First-principles data

Formula & Space group & Case & Functional & Remark & Result & measured \\
\hline
MoNi8V & #83 & ε = +1.6% along [100], all other strain components zero & PBEsol & - & density of states within about 0.2 eV of the Fermi energy 1.196 states/eV per atom; E(ε) − E(0) 2.973 meV per atom; uniaxial stress (+ tensile, − compressive) 5.340 GPa & - \\
CdHg3S2Te3Zn & #6 & (001) in-plane biaxial strain of +1%, no out-of-plane cell relaxation & Stillinger-Weber (force field) & - & E(ε) − E(0) 2.019 meV per atom; direction-averaged in-plane stress σ_ip (positive for tension) 1.111 GPa & - \\
CCoSc & #131 & magnetic moments reversed on every other (100) plane & LDA & - & computed bandgap 0.0 eV & - \\
Ag3Au3In5Pd & #156 & - & PBEsol & - & density of states within about 0.4 eV of the Fermi energy 0.397 states/eV per atom & - \\
MgCd3Ga5 & Fmm2 & +1.2% shear strain between [100] and [001] & HSE06 & - & computed bandgap 0.0 eV & - \\
Zn7Se6Te & R3m & - & Stillinger-Weber (force field) & - & isotropic shear modulus μ (Hill approximation) 30.64 GPa; Hill-averaged Young's modulus 80.52 GPa; single-crystal elastic constant C11 131.7 GPa; single-crystal elastic constant C12 58.74 GPa; single-crystal elastic constant C13 44.16 GPa; single-crystal elastic constant C33 101.6 GPa & - \\
La2Co2NiPt & Pmma & Pmma order with 0% unlike pairs & PBEsol & - & volume per atom 19 A^3/atom & - \\
C3Hf5SiTa & #156 & - & r2SCAN & - & reflectivity at 589 nm 51.61 %; refractive index at 589 nm 3.393; refractive index at 193 nm 1.631 & - \\
NiAlSn & F-43m & - & HSE06 & - & density of states within about 0.2 eV of the Fermi energy 0.256 states/eV per atom; mean Fermi speed 12.47 10⁵ m/s & - \\
C10H14O4Pt & #2 & at 2 gigapascals & rVV10 & - & volume per atom 8 A^3/atom & C10H14O4Pt (P-1) at ambient pressure: volume = 9.54 Å³/atom (200 K, diffraction) \\
Al2Cu3Pt3 & #47 & - & PET-OMat-S (machine-learned potential) & - & formation enthalpy -0.6 eV/atom & - \\
orthorhombic CaO3Zr & #62 & under biaxial strain of +1.6% in the (010) plane & HSE06 & - & computed smallest direct gap 5.560 eV; E(ε) − E(0) 6.763 meV per atom; direction-averaged in-plane stress σ_ip (positive for tension) 5.396 GPa & - \\
OS3Sc2Sr & #36 & - & PBEsol & - & computed smallest direct gap 0.917 eV & - \\
AsGaIn5N5 & #8 & under biaxial strain of +2% in the (001) plane & r2SCAN & - & density of states within about 0.4 eV of the Fermi energy 0.059 states/eV per atom; E(ε) − E(0) 7.211 meV per atom; direction-averaged in-plane stress σ_ip (positive for tension) 3.508 GPa & - \\
CrMo2C2 & R-3m & - & r2SCAN & - & formation enthalpy 0.0 eV/atom & - \\
B19 MoPt & - & under biaxial strain of +1.5% in the (001) plane & r2SCAN & - & maximum first-shell bond length around platinum 2.819 angstrom; (001) out-of-plane strain -1.021 % & - \\
C30H12O4 & #2 & at 8 gigapascals & DSH & - & computed bandgap 1.8 eV & C30H12O4 (P-1): optical gap = 2.2 eV (film, UV-vis absorption onset) \\
CrIr10V & #44 & - & SG4 & - & volume per atom 14 A^3/atom & - \\
hollandite-type MnO2 & - & - & HSE06 & not the ground state & magnetic moment per atom 1.0 Bohr magnetons per atom & - \\
Ba4Bi3LiO12 & #229 & -1% [111] uniaxial strain & optB88-vdW & - & computed smallest direct gap 0.757 eV & - \\
GaSbSe & #8 & at 1 gigapascals & rev-vdW-DF2 & doubtful & electron band mass 0.57 mₑ & - \\
Pb3Be3S2Se4 & Cm & - & HSE06 & - & computed smallest direct gap 2.042 eV & - \\
C10H8Cl2CuI2N2 & #2 & +1% [100] uniaxial strain & HSEsol & - & magnetic moment per atom 0.0 Bohr magnetons per atom & - \\
La2BiAlO6 & I4/m & - & r2SCAN & - & electron band mass 0.89 mₑ & - \\